{"compound": "monoclinic InP₃N₄", "space_group": "#8", "method": "r²SCAN-L", "calculated VBM–CBM gap [eV]": 0.0}
{"compound": "chalcostibite copper antimony disulphide", "method": "LAK", "remark": "doubtful: it includes the strain energy of another functional's geometry", "enthalpy of formation [eV atom⁻¹]": -0.3, "expt.": "formation enthalpy -126.9 kJ/mol (powder, 298 K, EMF with a Cu+ solid electrolyte)"}
{"compound": "tetragonal NpSi₃", "space_group": "#123", "system": "(001) in-plane biaxial strain of +2.4%, no out-of-plane cell relaxation", "method": "PBEsol+D3(BJ)", "DOS near EF (about ±0.4 eV) [states/eV per atom]": 1.120, "highest spin magnetic moment among all atomic sites [μ_B]": 2.210, "E(ε) − E(0) [meV per atom]": 17.57, "half-trace of the in-plane stress tensor (compression negative) [GPa]": 7.173}
{"compound": "MgIn5O8", "space_group": "F-43m", "method": "MACE-MPA-0 (machine-learned potential)", "volume per atom [A^3/atom]": 14}
{"compound": "orthorhombic Ag₂MgCl₂Br₂", "space_group": "#65", "method": "DFT (LDA)", "enthalpy of formation [eV atom⁻¹]": -1.1}
{"compound": "HgGaAlSe3Te", "space_group": "P1", "method": "SevenNet-l3i5 (machine-learned potential)", "polycrystalline shear modulus in the Voigt-Reuss-Hill approximation [GPa]": 14.70, "VRH-averaged elastic modulus E [GPa]": 37.63, "ν_VRH": 0.280, "longitudinal wave velocity of the polycrystalline aggregate [km/s]": 2.974, "transverse acoustic velocity vT in polycrystalline form [km/s]": 1.644, "θD^el [K]": 177.8}
{"compound": "tetragonal tellurium(IV) iodide (TeI₄)", "space_group": "#141", "system": "ε_biax = -1.2% in the (001) plane", "method": "rev-vdW-DF2", "volume per atom [A^3/atom]": 41}
{"compound": "orthorhombic RuF₂Cl₂", "space_group": "#65", "method": "MS-PBEl", "remark": "not the ground state", "electron effective mass m* [m_0]": 2.48}
{"compound": "triclinic C₁₈H₁₂P₄", "space_group": "#2", "system": "under an applied pressure of 2 GPa", "method": "r²SCAN+D3(BJ)", "hole conductivity effective mass (directional harmonic mean) [m_0]": 0.558}
{"compound": "orthorhombic Zr₃Se", "space_group": "#63", "method": "hybrid DFT (HSE06)", "volume per atom [A^3/atom]": 21}
{"compound": "tetragonal CsTlMnCl₄Br₂", "space_group": "#119", "method": "hybrid DFT (HSE06)", "highest spin magnetic moment among all atomic sites [μ_B]": 3.393}
{"compound": "C26H18N4Ni", "space_group": "Cmc21", "system": "at 6 GPa", "method": "DFT (LDA)", "electron effective mass m* [m_0]": 1.82}